{"formula": "perfluoronaphthalene (C₁₀F₈)", "case": "at 1 GPa", "xc": "revPBE0", "theoretical smallest direct gap [eV]": 4.734}
{"formula": "Ta8SeS3", "sg": "I4mm", "xc": "BEEF-vdW", "density of states within about 0.4 eV of the Fermi level [states/eV per atom]": 0.588}
{"formula": "PdCuAsO", "sg": "P4/nmm", "case": "+0.75% biaxial strain in the (001) plane", "xc": "PBEsol+DMFT", "largest lasting moment of a d shell in the paramagnet [μB]": 0.390, "largest instantaneous moment of a d shell [μB]": 0.859, "mass enhancement of the quasiparticles": 1.805}
{"formula": "Al₄Si₂SeS", "sg": "P1, triclinic", "xc": "LDA", "remark": "doubtful: it includes the strain energy of another functional's geometry", "formation energy [eV/atom]": -0.32}
{"formula": "magnesium titanium oxide (MgTiO₃)", "sg": "P4mm, tetragonal", "measured": "MgTiO3 (R-3): volume = 10.25 Å³/atom (diffraction)", "xc": "SevenNet-0 (machine-learned potential)", "volume [Å³/atom]": 13.0}
{"formula": "Ag2CdSiSe2Te2", "sg": "Pm", "xc": "HSE06", "formation energy [eV/atom]": -0.36}
{"formula": "FeSi-type CrSi", "case": "+3% biaxial strain in the (111) plane, other dimensions held", "xc": "PET-OMAD-S (machine-learned potential)", "energy relative to the unstrained cell [meV/atom]": 29.63, "mean in-plane stress, positive in tension [GPa]": 12.59}
{"formula": "CsMoSO6", "sg": "P312", "xc": "HSE06", "theoretical band gap [eV]": 1.81}
{"formula": "Ta-Nb-Fe compound TaNbFe₄", "sg": "P3̄m1, trigonal", "xc": "GAM", "remark": "doubtful: it includes the strain energy of another functional's geometry", "formation energy [eV/atom]": -0.03}
{"formula": "La3In2Ga", "sg": "P-3m1", "case": "+1.6% biaxial strain in the (11-20) plane", "xc": "r²SCAN", "strain normal to the (11-20) plane [%]": -0.980}
{"formula": "InB₃N₄", "sg": "Amm2, orthorhombic", "case": "+1.5% biaxial strain in the (010) plane", "xc": "mTASK", "hole mass (harmonic mean over directions) [m_e]": 0.689}
{"formula": "Cu-Ta-W compound CuTa₄W₅", "sg": "P4/mmm, tetragonal", "xc": "PET-OMAD-S (machine-learned potential)", "remark": "without LO-TO splitting", "highest zone-center phonon frequency [cm-1]": 219}